## orthorhombic RuB in Immm, #71
PET-OMAD-S (machine-learned potential) results
bulk modulus B: 286 GPa
experiment: RuB (P-6m2): bulk modulus 261 GPa (powder)

## HfNb2Mo in P4/mmm
PBEsol+DMFT results
maximum PM-phase persistent d-shell moment: 0.090 Bohr magnetons
maximum short-time (τ = 0) d-shell moment: 1.744 Bohr magnetons
ratio of the quasiparticle effective mass to the band mass: 1.081

## hexagonal Zn3Ni2Sr in P6/mmm, #191
r2SCAN results
resistivity ρ at 300 K: 16 uOhm cm

## monoclinic ZnCd2MgSO3 in Pm, #6, +0.8% uniaxial strain along [010]
HSE06 results
average volume per atom: 16 A^3/atom

## tetragonal Ru4MoTi3 in P4/mmm, #123
r2SCAN results
mass per unit volume: 9.243 g/cm³
mean nearest-neighbor separation: 2.640 angstrom
lattice parameter along the a axis: 3.038 angstrom
lattice constant c: 12.53 angstrom
average nearest-neighbor distance at the 8-coordinate Mo site: 2.736 angstrom

## CrAlCl6 in R-3
HSE06 results
remark: without LO-TO splitting
ω_max(Γ): 340 cm^-1

## YInS3 in Cmc21
r2SCAN+D3(BJ)-ATM+SOC results
electron effective mass: 0.44 m₀

## Ba4SeS2Te in Pmmm
HSE06 results
mass per unit volume: 4.643 g/cm³
mean nearest-neighbor separation: 3.280 angstrom
lattice parameter along the a axis: 4.686 angstrom
unit-cell parameter b: 6.661 angstrom
lattice constant c: 9.397 angstrom
mean Se–neighbor distance (6 nearest neighbors): 3.267 angstrom

## tetragonal HfO2, +1.5% biaxial strain in the (110) plane
B1WC results
theoretical bandgap: 6.1 eV
experiment: unstrained HfO2 (amorphous): band gap 5.7 eV (electron energy loss spectroscopy)

## tetragonal CdK2Cl2Br2 in I4/mmm, #139
SOGGA results
lowest zone-centre optic mode frequency (negative when imaginary): 29.71 cm^-1
orientationally averaged electronic relative permittivity ε_r,∞: 3.090
direction-averaged n(0): 1.758
signed birefringence (n_ε − n_ω): 0.006

## A15 SnMo3 in Pm-3n, #223, +1.6% biaxial strain in the (110) plane, other dimensions held
r2SCAN results
lowest zone-centre optic mode frequency (negative when imaginary): 95.22 cm^-1

## tetragonal CdAs2 in I4122, #98
PBEsol results
lowest zone-centre optic mode frequency (negative when imaginary): 47.45 cm^-1

## Al2O3 in R-3
r2SCAN results
remark: without LO-TO splitting
ω_max(Γ): 755 cm^-1
experiment: Al2O3 (corundum, R-3c): highest zone-centre phonon 751 cm⁻¹ (ceramic, Raman backscattering)

## tetragonal Ga2CdSe4 in P-42m, #111, on the lattice of ZnGa2Se4
GW (G0W0 from r2SCAN) results
theoretical smallest direct gap: 2.504 eV
experiment: unstrained Ga2CdSe4 (I-4): smallest direct gap 2.5 eV (direct, photoconductivity)

## cubic ReO3, at 6 GPa
PBEsol results
average volume per atom: 13 A^3/atom
experiment: ReO3 (Pm-3m) at ambient pressure: volume 13.02 Å³/atom (diffraction)

## monoclinic SnSi4C3Ge2 in Cm, #8
PBEsol results
ΔH_f: 0.2 eV atom⁻¹

## tetragonal Sc2Rb2F4Br3Cl in I4mm, #107
r2SCAN results
orientationally averaged effective hole mass (harmonic average): 1.571 m₀
ω_max(Γ) of the simulation cell: 559.6 cm^-1
RbScF2Cl2–RbScF2Br2 mixing energy (P4/mmm endmembers as reference): 2.161 meV per atom

## trigonal TiSi3C4 in P3m1, #156
HSE06 results
theoretical bandgap: 1.7 eV

## rhombohedral AlBiF6 in R-3, #148
PBEsol results
remark: without LO-TO splitting
ω_max(Γ): 589 cm^-1

## orthorhombic SnHf2GeO8 in C222, #21
PBEsol results
average volume per atom: 13 A^3/atom

## monoclinic As4Se3Te3 in Cm, #8, -3% biaxial strain in the (100) plane, other dimensions held
LDA results
theoretical bandgap: 0.3 eV
experiment: unstrained As2Se1.5Te1.5 (alloy, amorphous): optical gap 0.94 eV (optical absorption edge)

## hexagonal Fe3SnGe2 in P6/mmm, #191
BEEF-vdW results
average volume per atom: 16 A^3/atom

## Mn2FeCoAs8 in C2/m
MACE-MPA-0 (machine-learned potential) results
transverse elastic wave velocity in the polycrystal: 3.381 km/s
θ_D from elastic constants: 444.0 K

## orthorhombic Pb2SrSiCl2 in Immm, #71
rVV10 results
ΔH_f: -1.0 eV atom⁻¹

## trigonal VNbS3Te in P3m1, #156
LDA results
magnetization M: 0.1 Bohr magnetons per atom

## rhombohedral Hg2Cd2MgTe5 in R3m, #160, +1% biaxial strain in the (0001) plane
r2SCAN results
ΔE vs. the undeformed cell: 1.578 meV per atom
average in-plane stress (σ_xx + σ_yy)/2 (tensile > 0): 0.710 GPa

## monoclinic Zn2Cd4Se5Te in Cm, #8
PBEsol results
bulk modulus B: 53 GPa

## tetragonal NiRh2YB in P4/mmm, #123
HSE06 results
elastic stiffness constant C33: 314.5 GPa
elastic stiffness constant C44: 66.51 GPa
Poisson's ratio ν_H in the Hill approximation: 0.300
longitudinal wave speed c_L in a polycrystal: 5.874 km/s
transverse elastic wave velocity in the polycrystal: 3.141 km/s
θ_D from elastic constants: 436.0 K

## löllingite (FeAs2)
PBEsol results
mass per unit volume: 7.764 g/cm³
mean nearest-neighbor separation: 2.327 angstrom
lattice parameter along the a axis: 5.244 angstrom
unit-cell parameter b: 5.907 angstrom
lattice constant c: 2.841 angstrom
average nearest-neighbor distance at the 6-coordinate Fe site: 2.343 angstrom
experiment: density 7.4 g/cm³ (loellingite), a = 5.3, b = 5.984, c = 2.882 Å (diffraction, on the paper's own axes)

## monoclinic Ba4AsBrCl4 in Cm, #8
optB86b-vdW results
electron effective mass: 0.50 m₀

## rhombohedral Ca2SrTeO6 in R-3, #148
r2SCAN results
average volume per atom: 14 A^3/atom

## cubic HgNaRb2F6 in Fm-3m, #225
r2SCAN+SOC results
ΔH_f: -2.3 eV atom⁻¹